Computed values

With PET-OMat-S (machine-learned potential), we obtain for ilmenite NiTiO3 [R-3] a V/N of 10 A^3/atom. When it is measured, the volume is 10.08 Å³/atom (diffraction).

With SCAN, we obtain for α-GeTe [R3m] (at 4.5 GPa) a V/N of 25 A^3/atom. When GeTe (Fm-3m) at ambient pressure is measured, the volume is 27.16 Å³/atom (diffraction).

With DFT (PBE), we obtain for LaGaSc<sub>2</sub>O<sub>6</sub> [R3, no. 146] (-3.6% biaxial strain in the (10-10) plane) a V/N of 12 A^3/atom.

Calculations on CsYCdN<sub>2</sub> [P-4m2, no. 115] with AM05 yield a V/N of 24 A^3/atom.

With MACE-MPA-0 (machine-learned potential), we obtain for ordered Ba<sub>0.5</sub>Sr<sub>0.5</sub>ZrO<sub>3</sub> [R3m, no. 160] a V/N of 15 A^3/atom.

Calculations on Ni<sub>4</sub>AgCuSn<sub>2</sub> [P4/mmm, no. 123] (-1% biaxial strain in the (100) plane) with SevenNet-l3i5 (machine-learned potential) yield a V/N of 14 A^3/atom.

Calculations on zinc-blende ZnSe (+1% biaxial strain in the (111) plane) with Stillinger-Weber (force field) yield a V/N of 23 A^3/atom. In the lab, unstrained ZnSe (F-43m) shows a volume of 22.76 Å³/atom (diffraction).

Calculations on tetragonal CsYSn2O6 [I-42m, #121] with SevenNet-l3i5 (machine-learned potential) yield a V/N of 14 A^3/atom.

Calculations on YGe<sub>2</sub>SbTe<sub>5</sub> [P3m1, no. 156] (+1.5% biaxial strain in the (0001) plane) with rev-vdW-DF2 yield a V/N of 31 A^3/atom.

Calculations on GeSi<sub>2</sub>O<sub>6</sub> [C2, no. 5] (-1.2% uniaxial strain along [001]) with rigid-ion Morse (force field) yield a V/N of 14 A^3/atom.

Calculations on ordered Sn<sub>0.5</sub>Ge<sub>0.5</sub> [P6<sub>3</sub>mc, no. 186] with GFN1-xTB (tight binding) yield a V/N of 28 A^3/atom.

Calculations on LaY [R3m, no. 160] (-1.5% biaxial strain in the (0001) plane) with r2SCAN meta-GGA yield a V/N of 34 A^3/atom.

With SevenNet-l3i5 (machine-learned potential), we obtain for GaAl<sub>2</sub>B<sub>3</sub>N<sub>6</sub> [P3m1, no. 156] a V/N of 8 A^3/atom.

With PET-MAD-S 1.6 (machine-learned potential), we obtain for CaCdBiF [P4/nmm, no. 129] a V/N of 23 A^3/atom.

Calculations on CuAlNCl [R3m, no. 160] with DFT (PBEsol) yield a V/N of 16 A^3/atom.

Calculations on Co<sub>3</sub>NiSi<sub>8</sub> [Cmmm, no. 65] (+1.6% biaxial strain in the (001) plane) with DFT (PBEsol) yield a V/N of 13 A^3/atom.

Calculations on ordered Y<sub>3</sub>In<sub>0.5</sub>Al<sub>0.5</sub>N<sub>4</sub> [C2/m, no. 12] with PET-OMAD-S (machine-learned potential) yield a V/N of 13 A^3/atom.

Calculations on Eu<sub>2</sub>Cu<sub>3</sub>Ga<sub>5</sub> [P-4m2, no. 115] with PBE+U yield a V/N of 20 A^3/atom.

Calculations on MoSi2-type AlAu2 [I4/mmm] with DFT (PBE) yield a V/N of 17 A^3/atom.

Calculations on YbMg<sub>2</sub>Sb<sub>2</sub> [P-3m1, no. 164] (+1.5% biaxial strain in the (0001) plane) with DFT (PBEsol) yield a V/N of 28 A^3/atom. Experiment gives unstrained YbMg2Sb2 (P-3m1) a volume of 28.24 Å³/atom (diffraction).

Calculations on NaAgHgTe2 [P-4m2] with PET-OMAD-S (machine-learned potential) yield a V/N of 30 A^3/atom.

With PET-OMAD-S (machine-learned potential), we obtain for Ba2SbI [P4/mmm] (+0.8% biaxial strain in the (001) plane) a V/N of 43 A^3/atom.

Calculations on Cs<sub>2</sub>CuF<sub>6</sub> [Fm-3m, no. 225] (-3% biaxial strain in the (001) plane) with DFT (PBEsol) (remark: doubtful) yield a V/N of 19 A^3/atom. In the lab, unstrained Cs2CuF6 (Fm-3m) shows a volume of 19.41 Å³/atom (diffraction).

Calculations on Na<sub>3</sub>TaNb<sub>2</sub>O<sub>9</sub> [P-3m1, no. 164] (+3% biaxial strain in the (0001) plane) with SevenNet-l3i5 (machine-learned potential) yield a V/N of 13 A^3/atom.

Calculations on alpha-quartz SiO2 [P3121] (at 5 GPa) with PET-MAD-S 1.6 (machine-learned potential) yield a V/N of 11 A^3/atom. In the lab, SiO2 (P3121) at ambient pressure shows a volume of 12.56 Å³/atom (diffraction).

Calculations on CuIr<sub>3</sub>Ni<sub>2</sub> [P3m1, no. 156] with r2SCAN meta-GGA yield a V/N of 13 A^3/atom.

With DFT (PBEsol), we obtain for Ta2W2MoN5 [P3m1] (+1.6% biaxial strain in the (0001) plane) a V/N of 11 A^3/atom.

Calculations on Tl<sub>2</sub>AgTiF<sub>6</sub> [Fm-3m, no. 225] (+1% biaxial strain in the (001) plane) with DFT (PBE) yield a V/N of 19 A^3/atom.

With rev-vdW-DF2, we obtain for ordered Sn<sub>0.5</sub>Ge<sub>0.5</sub>Se<sub>0.5</sub>Te<sub>0.5</sub> [Pm, no. 6] (-0.8% uniaxial strain along [010]) a V/N of 28 A^3/atom.

With PBE+D3(BJ), we obtain for ordered Zr<sub>0.5</sub>Ti<sub>0.5</sub>Cl<sub>4</sub> [P2, no. 3] a V/N of 26 A^3/atom.

With DFT (PBE), we obtain for Ta<sub>3</sub>TiB<sub>4</sub> [Pm-3m, no. 221] a V/N of 12 A^3/atom.

With r2SCAN meta-GGA, we obtain for ordered CoGe<sub>0.25</sub>Si<sub>0.75</sub> [R3, no. 146] (-1% uniaxial strain along [11-20]) a V/N of 11 A^3/atom.